Simulation summary

Calculations on a (100) slab of hafnium zirconate (HfZrO4) (P2_1) (t_film = 10.1 Å) with HSE06@PBE yield a valence band maximum below the vacuum level of 8.2 eV.
With Stillinger-Weber (force field), we obtain for a (11-20)-oriented CdZn4S4Se surface (R3m) (t_film = 7.8 Å) a specific surface energy of 1.1 J/m^2.
Calculations on a (11-20)-oriented CdHgTe2 surface (P3m1) (t_film = 6.9 Å) with DFT (PBEsol) yield an EA of 3.9 eV.
Calculations on a (110)-cut slab of indium monoarsenide (InAs) (roughly 9 Å in thickness, outermost As sites occupied by N) with PBE+D3(BJ) yield an EA of 4.7 eV.
Calculations on barium ferroniobate (Ba2FeNbO6) (P4/mmm) with DFT (r2SCAN) (remark: not the ground state) yield an electronic DOS in a window of about ±0.4 eV centered on the Fermi energy of 0.101 states/eV per atom, a spin polarisation in the vicinity of the Fermi level of -42.21 % and a largest local spin magnetic moment μ_spin of 3.882 Bohr magnetons.
With optB88-vdW, we obtain for the point defect H_{i}[0] in ThAu (Cmcm) ((001)-oriented, in-plane biaxial strain of +1.5%, supercell size 24 atoms) an electronic DOS in a window of about ±0.4 eV centered on the Fermi energy of 0.951 states/eV per atom.
Calculations on phenacite-type trigermanium tetranitride with DFT (PBE) yield a calculated VBM–CBM gap of 2.2 eV.
With DFT (PBEsol), we obtain for a neutral Cr vacancy (site 1 of 4) in Cr4S3Se3 (R3) (30-atom cell) (remark: doubtful: the moment doesn't fit the electron count, so bands are partly filled on this k-mesh) a total spin magnetic moment of the cell of 1.701 Bohr magnetons and a largest local spin magnetic moment μ_spin of 2.593 Bohr magnetons.
Calculations on a (0001)-oriented alpha-quartz silicon(IV) oxide surface (t_film = 9.1 Å) with DFT (PBEsol) yield a calculated VBM–CBM gap of 3.7 eV. Experiment gives bulk SiO2 (quartz, P3121) a band gap of 9.0 eV (approximate).
With rVV10, we obtain for SnWS2Se2 (P-6m2) (remark: doubtful: the cell and its end members may not have kept one structure) an enthalpy of mixing ΔH_mix from the P-6m2 end members WSSe and SnSSe of 112.8 meV/atom.
Calculations on Bi2Te3 (R-3m) with DFT-LDA yield a volume per atom of 33 Å³/atom. When it is measured, the volume is 33.95 Å³/atom (diffraction).
Calculations on the point defect Hf_{Ge}[0] (site 2 of 2) in HfZrGe2O8 (I-4) (24-site supercell, all Δμ = 0 relative to the elemental phases) with DFT (PBE) (remark: doubtful) yield an energy of formation of -5.1 eV.
Calculations on a (001) slab of sodium tetrathioarsenate (Na3AsS4) (P-42_1c) (t_film = 18.0 Å) with DFT (PBE) yield a mean NN distance of 2.458 Å, a slab thickness d between the centres of the outermost atoms of 17.11 Å and a smallest interatomic separation of 2.192 Å.
Calculations on the point defect Zn_{Co} (next to 2 Co, 2 Pt and 6 Si) in Co2PtPdSi4 (Pm) (sublattice concentration 1/8) with DFT (PBEsol) yield a lattice parameter a of 5.305 Å, a b lattice parameter of 3.399 Å, a unit-cell parameter c of 5.859 Å, an average distance from the dopant site to its 10 nearest neighbors of 2.572 Å and a per-atom volume change ΔV/V_0 of 1.378 %.
Calculations on the (11-20) surface of Ag2F (P-3m1) (7.2 Å film) with DFT-LDA yield a workfunction of 4.7 eV.
With DFT (r2SCAN), we obtain for the point defect V_{Cd}[0] in CdHg2SeTe2 (P3m1) (24-site supercell, all Δμ = 0 relative to the elemental phases) an energy of formation of 2.6 eV.